PW91 run on Mg2InGa3O8 (R-3m) finished: ΔHf = -2.2 eV/atom
DFT-PBE run on cubic sodium monosulfide (Na₂S) (Fm-3m) (remark: doubtful: it includes the strain energy of another functional's geometry) finished: ΔHf = -1.1 eV/atom; vs experimental value: formation enthalpy -365 kJ/mol, or -1.26 eV/atom (298 K, thermochemical tables)